DFT results

According to SevenNet-0 (machine-learned potential), WCrSiN (Pmm2) (remark: doubtful: it relaxed to a cell whose proportions differ from the given one's by over 8%; without LO-TO splitting) has a highest phonon wavenumber at q = 0 (without LO–TO splitting) of 677 cm-1.
According to PET-OMat-S (machine-learned potential), Pt3Cd3ZnSn (Pmm2) (remark: without LO-TO splitting) has a highest phonon wavenumber at q = 0 (without LO–TO splitting) of 188 cm-1.
According to PET-OMat-S (machine-learned potential), a 2D slab of Bi2S3 (+2% biaxial strain in its plane) (remark: without LO-TO splitting) has a highest phonon wavenumber at q = 0 (without LO–TO splitting) of 290 cm-1.
At the MACE-MPA-0 (machine-learned potential) level, Hf2CGe (Imm2) (remark: without LO-TO splitting) shows a highest phonon wavenumber at q = 0 (without LO–TO splitting) of 349 cm-1.
According to PBE, BiTaO4 (Cmmm) (remark: without LO-TO splitting) has a highest phonon wavenumber at q = 0 (without LO–TO splitting) of 741 cm-1.
At the PBE+D3(BJ)-ATM level, zinc-blende GaN (+2.4% biaxial strain in the (001) plane, other dimensions held) (remark: without LO-TO splitting) shows a highest phonon wavenumber at q = 0 (without LO–TO splitting) of 495 cm-1. Experiment gives unstrained GaN (F-43m) a highest zone-centre phonon of 552 cm⁻¹.
At the AM05 level, MoAg (P4/mmm) (remark: without LO-TO splitting) shows a highest phonon wavenumber at q = 0 (without LO–TO splitting) of 220 cm-1.
According to LDA, WC-type MoP (-2.4% biaxial strain in the (0001) plane, other dimensions held) (remark: without LO-TO splitting) has a highest phonon wavenumber at q = 0 (without LO–TO splitting) of 457 cm-1. Measurements on unstrained MoP (P-6m2) find a highest zone-centre phonon of 409 cm⁻¹ (single crystal, Raman at room temperature).
According to PET-MAD-S 1.6 (machine-learned potential), a 2D slab of HfSnSe4 (on the lattice of HfSnS4) (remark: without LO-TO splitting) has a highest phonon wavenumber at q = 0 (without LO–TO splitting) of 261 cm-1.
According to PBE, SrPd2As2 (I4/mmm) (at 8 GPa) (remark: without LO-TO splitting) has a highest phonon wavenumber at q = 0 (without LO–TO splitting) of 248 cm-1.
At the Stillinger-Weber (force field) level, a 2D slab of Mo2SSe3 (+4% uniaxial strain along a shortest lattice vector) (remark: without LO-TO splitting) shows a highest phonon wavenumber at q = 0 (without LO–TO splitting) of 469 cm-1.
According to PET-OMAD-S (machine-learned potential), TiWO5 (Pmn21) (remark: without LO-TO splitting) has a highest phonon wavenumber at q = 0 (without LO–TO splitting) of 976 cm-1.
At the revTPSS level, InBN2 (P-4m2) (+1.5% uniaxial strain along [110]) (remark: without LO-TO splitting) shows a highest phonon wavenumber at q = 0 (without LO–TO splitting) of 866 cm-1.
According to PBE, TiSiO4 (Cmmm) (+1% biaxial strain in the (001) plane) (remark: without LO-TO splitting) has a highest phonon wavenumber at q = 0 (without LO–TO splitting) of 808 cm-1.
At the MACE-MPA-0 (machine-learned potential) level, Hg5S4Se (R3m) (remark: without LO-TO splitting) shows a highest phonon wavenumber at q = 0 (without LO–TO splitting) of 258 cm-1.
At the PET-OMat-S (machine-learned potential) level, ilmenite-type ZnSnO3 (R-3) (+1.5% biaxial strain in the (0001) plane) (remark: without LO-TO splitting) shows a highest phonon wavenumber at q = 0 (without LO–TO splitting) of 567 cm-1.